First-principles data

At the HSE level, ordered Sc0.8Al0.2N (space group I4/m) shows a V/N of 10.8 Å³/atom. At the GGA-PBEsol level, PbMgSnHgTe4 (space group P2/m) shows an electronic DOS in a window of about ±0.4 eV centered on the Fermi energy of 0.310 states/eV per atom, an isotropic shear modulus μ (Hill approximation) of 17.79 GPa, a Hill-averaged Young's modulus of 47.47 GPa, a frequency of the highest optical mode at Γ in the computed cell of 184.7 cm^-1, a VRH Poisson's ratio of 0.334 and an isotropic aggregate VP of 3.092 km/s. At the r2SCAN+D3(BJ)-ATM level, CaMgO2 (calcium magnesium dioxide) (space group Pmmn) ((001)-plane biaxial strain: +2.4%) shows an E(ε) − E(0) of 11.80 meV per atom and an average in-plane stress (σxx + σyy)/2 (tensile > 0) of 6.642 GPa. According to optB88-vdW, ordered GaP0.8Sb0.2 (space group I-4m2) has a CBM effective mass of 0.05 m_0. At the HSE level, Ta2Co (space group I4/mcm) ((110)-plane biaxial strain: +2%) shows a calculated VBM–CBM gap of 0.00 eV. Experimentally, unstrained Ta2Co (C16, I4/mcm) has a band gap of 0 eV (a metal, no gap). According to rSCAN, RbAgS (space group P-6m2) has a calculated VBM–CBM gap of 0.58 eV. At the PET-MAD-S 1.6 (machine-learned potential) level, Ti2VB2 (space group P4/mbm) (remark: without LO-TO splitting) shows a highest phonon wavenumber at q = 0 (without LO–TO splitting) of 688 cm^-1. At the rVV10 level, InAlTe3 (space group C2/m) shows an enthalpy of formation of -0.27 eV per atom. According to r²SCAN, NbW (space group Pmm2) has an e-ph coupling constant of 0.853 and an electron mean free path (EMFP) at 300 K of 2.200 nm. At the SCAN+rVV10 level, Ge2PN3 (space group P2_1) shows an orientationally averaged effective hole mass (harmonic average) of 0.530 m_0. At the MS-B86bl level, normal spinel magnesium aluminium oxide ((111)-plane biaxial strain: -0.8%) shows an E(ε) − E(0) of 1.813 meV per atom and an average in-plane stress (σxx + σyy)/2 (tensile > 0) of -3.497 GPa. According to r2SCAN+D4, In4BiSb2Se (space group I-42m) ((100)-plane biaxial strain: +2%) has a V/N of 35.9 Å³/atom. According to HSE12s, Sc2Zr2SiGe3As4 (space group Fmm2) has a V/N of 18.7 Å³/atom. At the M08-HX level, ordered Sc0.5Al0.5N (space group P4/nmm) (at p = 4.5 GPa) shows a calculated VBM–CBM gap of 3.94 eV. According to r²SCAN, Sn4SiGe5 (space group Imm2) (-3% biaxial strain in the (010) plane, other dimensions held) has an electronic DOS in a window of about ±0.2 eV centered on the Fermi energy of 0.055 states/eV per atom, an E(ε) − E(0) of 22.95 meV per atom and an average in-plane stress (σxx + σyy)/2 (tensile > 0) of -4.786 GPa. According to GFN1-xTB (tight binding), Al3PAs2 (space group I-4m2) has an isotropic shear modulus μ (Hill approximation) of 31.26 GPa, a Hill-averaged Young's modulus of 81.36 GPa, a stiffness matrix element C11 of 118.1 GPa, a stiffness matrix element C12 of 32.20 GPa, a stiffness matrix element C13 of 54.67 GPa and a stiffness matrix element C33 of 95.31 GPa. According to r²SCAN, hexagonal gallium mononitride (+2% biaxial strain in (10-10), no Poisson relaxation) has a mean distance to the closest neighbouring atom of 1.967 Å, a d_min(Ga–first shell) of 1.967 Å and a longest Ga bond length in the first coordination shell of 1.990 Å. At the rVV10 level, C2N2 (ethanedinitrile) (space group Pbca) (at p = 3 GPa) shows a V/N of 13.2 Å³/atom. According to AM05, Ti4GaO2S (space group P-6m2) has a calculated VBM–CBM gap of 0.00 eV. At the GGA-PBEsol level, SrRuTeO6 (space group P312) shows a maximum local spin moment of 1.232 μ_B. At the SevenNet-0 (machine-learned potential) level, Sc4PS4 (space group I4/m) (remark: without LO-TO splitting) shows a highest phonon wavenumber at q = 0 (without LO–TO splitting) of 387 cm^-1. According to GGA-PBEsol, Ca2Y2AgAuTe6 (space group Amm2) ((001)-plane biaxial strain: -1%) has a frequency of the lowest Γ-point optical mode (negative values denote imaginary frequencies) of 21.83 cm^-1. According to HSE12s, Sn3O4 (tritin tetraoxide) (space group P2_1/c) has a calculated VBM–CBM gap of 2.42 eV. In experiments on Sn3O4 (P21/c), the band gap is 2.46 eV (powder, nanostructure, UV-vis diffuse reflectance). At the HSE level, SrN6 (space group Fddd) (at p = 7.5 GPa) (remark: without LO-TO splitting) shows a highest phonon wavenumber at q = 0 (without LO–TO splitting) of 2275 cm^-1. According to DFT-LDA, CaCuPN (space group P4/nmm) has an enthalpy of formation of -1.04 eV per atom. At the MS-PBEl level, CuAl5 (space group P2/m) shows a V/N of 15.5 Å³/atom. At the r²SCAN level, Y6PdPtAg4 (space group I4/mmm) shows a crystal density of 7.649 g/cm³, a mean distance to the closest neighbouring atom of 3.074 Å, a lattice parameter a of 5.035 Å, a cell length c of 21.69 Å, an average distance from Pd to its 8 nearest neighbors of 3.033 Å and an average distance from Pt to its 8 nearest neighbors of 3.033 Å. At the r²SCAN level, Cd3Te2Cl2 (space group I2_13) shows a frequency of the lowest Γ-point optical mode (negative values denote imaginary frequencies) of 23.48 cm^-1, a mean electronic dielectric constant ε∞ of 5.593, an orientationally averaged refractive index in the long-wavelength limit of 2.365 and a birefringence (ne − no) of 0.000. According to AM05+SOC, WRuAl (space group P3_112) (fixed WCuAl cell) has an electronic DOS in a window of about ±0.2 eV centered on the Fermi energy of 0.695 states/eV per atom. According to HLE16, Be2Zn2TeSe3 (space group C2) has an orientationally averaged effective hole mass (harmonic average) of 0.443 m_0. According to PET-OMat-S (machine-learned potential), MoNiAu2 (space group P4mm) has an isotropic shear modulus μ (Hill approximation) of 39.38 GPa, a Hill-averaged Young's modulus of 109.5 GPa, a stiffness matrix element C11 of 265.8 GPa, a stiffness matrix element C12 of 115.2 GPa, a stiffness matrix element C13 of 137.6 GPa and a stiffness matrix element C33 of 189.0 GPa. At the vdW-DF-cx level, ZnSiO3 (zinc metasilicate) (space group Amm2) shows a CBM effective mass of 0.39 m_0.